DFT results

According to DFT-r2SCAN, Ca₃SrGe₂O₈ in Pm has a formation energy per atom of -2.62 eV per atom.
According to DFT-r2SCAN, Rh₂PtNi₅ in I4/mmm has an average DOS within approximately ±0.4 eV of the Fermi level of 1.157 states/eV per atom, a spin polarization near EF of -58.28 %, a Γ-point frequency of the computational cell's topmost phonon branch of 279.4 cm⁻¹ and a largest local magnetic moment (spin contribution) of 0.987 Bohr magnetons.
According to mBEEF, rutile iridium oxide (-2% uniaxial strain along [110]) has an average DOS within approximately ±0.2 eV of the Fermi level of 0.468 states/eV per atom, an energy relative to the unstrained structure of 6.946 meV atom⁻¹ and a tension-positive uniaxial stress of -10.17 GPa.
According to DFT-r2SCAN, Ti₂TaN₃ in P6₃mc has a formation energy per atom of -1.32 eV per atom.
According to MACE-MPA-0 (machine-learned potential), Au₄O₃ in I4₁/amd (remark: without LO-TO splitting) has an ω_max(Γ) of 538 cm⁻¹.
According to DFT-r2SCAN, GeCu in P6₃/mmc has a volume of 15.2 Å3/atom.
At the r2SCAN+SOC level, Ge2N2S in I4/mmm shows an average DOS within approximately ±0.2 eV of the Fermi level of 0.299 states/eV per atom.
According to sX-LDA, Cd₄RbP₂As in P4/mmm has a calculated direct gap Eg,dir of 0.568 eV and an orientationally averaged effective hole mass (harmonic average) of 0.160 m₀.
At the DFT-PBEsol level, orthorhombic lanthanum indate in Pnma (remark: without LO-TO splitting) shows an ω_max(Γ) of 589 cm⁻¹.
According to DFT-PBEsol, SnZn₂SrSi in I4mm has an average DOS within approximately ±0.2 eV of the Fermi level of 0.233 states/eV per atom, an intraband plasma frequency ωp (isotropic average) of 4.112 eV, an intraband plasma energy for polarisation parallel to the basal plane of 4.548 eV, a Drude plasma energy ħω_p along the c axis of 3.055 eV, a ⟨ρλ⟩ (orientational average) of 24.44 10⁻¹⁶ Ω m² and a ρλ figure of merit for basal-plane transport of 20.76 10⁻¹⁶ Ω m².
According to r2SCAN+rVV10, TiHf₃P₄ in P3m1 has a formation energy per atom of -1.42 eV per atom.
According to PBEsol+SOC, L10 CoFe has a magnetic moment of 2.25 μ_B/atom. In the lab, CoFe (Pm-3m) shows a net moment of 2.42 μB/atom (at room temperature, by vibrating sample magnetometry, on an annealed powder).
According to DFT-PBEsol, PtLaAl in P4/nmm has a lowest zone-centre optic mode frequency (negative when imaginary) of 55.43 cm⁻¹, a phonon contribution to the basal-plane electrical resistivity at room temperature of 43.26 μΩ-cm, a phonon resistivity ρph parallel to c at room temperature of 72.93 μΩ-cm, a λ of 1.056 and an electron mean free path at room temperature of 3.288 nm.
According to DFT-HSE06, Cu₂AgMg in I4/mmm has a formation energy per atom of -0.07 eV per atom.
At the DFT-r2SCAN level, CsRbH4N2 in Pm shows a static relative permittivity of 19.7.
According to r2SCAN+rVV10, MoZrSe₄ in Pmmn has an average DOS within approximately ±0.4 eV of the Fermi level of 0.538 states/eV per atom.